Simulation summary

Dy2 Ge4 Tm3 (space group P21/c, no. 14) | hybrid DFT (HSE06) (remark: 4f levels left out) | calculated band gap: 0.00 eV
Pd7 Zn1 (space group Fm-3m, no. 225) | DFT (r2SCAN) | magnetic moment: 0.00 μB per atom
I1 N1 Ra1 Sr1 (space group R-3m, no. 166) | r2SCAN+rVV10 | volume: 30.0 Å³ per atom
Cr1 O4 Pt1 (space group I41md, no. 109) | r2SCAN+U | largest atomic moment: 2.08 μB | magnetisation: 0.38 T | size of the spin polarisation at Fermi level: 100 % | lead of parallel spins over the best other order: 58 meV per magnetic atom
NbMn6Ge6 (space group P6/mmm) | DFT (r2SCAN) | bulk modulus: 149 GPa
protoenstatite (magnesium metasilicate) | DFT (r2SCAN) | shear modulus: 70 GPa | Young's modulus: 174 GPa; vs experiment: shear modulus 63 GPa (protoenstatite, 298 K, isotropic average); MgSiO3 (phase not stated): Young's modulus 90 GPa (ceramic)
K1 Na1 Se3 (space group Cmc21, no. 36) | DFT (r2SCAN) | bulk modulus: 15 GPa
cubic AlV2O4, bands: r2scan | DFT (r2SCAN) | width W of the frontier d bands: 2.96 eV | strongest hopping in the frontier d bands: 0.472 eV | spread of the frontier d orbitals' levels: 0.26 eV
Ge2 La3 Si2 (space group C2/m, no. 12), (40-1)-oriented surface | DFT (r2SCAN) | surface energy: 0.83 J/m²
Co1 Fe6 Ge1 (space group R-3m, no. 166) | DFT (r2SCAN) | volume: 11.8 Å³ per atom
half-Heusler titanium nickel tin, (111)-oriented surface, non-spin-polarized | DFT (r2SCAN) | surface energy: 1.86 J/m²
CoTi2O5 (cobalt dititanate) (space group Cmcm, no. 63) | r2SCAN+U | shear modulus: 70 GPa | Young's modulus: 188 GPa
Ag3 Ta1 (space group I4/mmm, no. 139), non-spin-polarized | DFT (r2SCAN) | volume: 17.1 Å³ per atom
Ba1 In1 O6 Sb1 Sr1 (space group F-43m, no. 216) | hybrid DFT (HSE06) | calculated least direct gap: 2.89 eV
Ag3 F6 Sr1 (space group Cmmm, no. 65) | hybrid DFT (HSE06) | volume: 17.6 Å³ per atom
Co1 Fe1 Si2 (space group P21, no. 4) | DFT (r2SCAN) | bulk modulus: 233 GPa
maximum microcline (KAlSi3O8) | hybrid DFT (HSE06) | calculated band gap: 6.83 eV
Ca4PI5 (space group C2/m) | DFT (r2SCAN) | volume: 36.2 Å³ per atom
chalcopyrite CuBSe2 (space group I-42d) | DFT (r2SCAN) | magnetic moment: 0.00 μB per atom
Ru1 Ti3 (space group Immm, no. 71) | DFT (r2SCAN) | shear modulus: 81 GPa | Young's modulus: 207 GPa
TlScSe2 (space group R-3m) | the RPA on a reaction (on r2SCAN's orbitals) | energy to give off solid Se by the RPA: 1.87 eV per Se atom
Ba1 F2 Mo1 O5 Te1 (space group P21/c, no. 14) | DFT (r2SCAN) | volume: 15.3 Å³ per atom; vs experiment: volume 15.20 Å³/atom (293 K, diffraction)
tavorite lithium vanadium fluorophosphate | HSE06+D3 | volume: 10.6 Å³ per atom
RbLiMoO4 (rubidium lithium molybdate) (space group P63, no. 173) | DFT (r2SCAN) | shear modulus: 12 GPa | Young's modulus: 31 GPa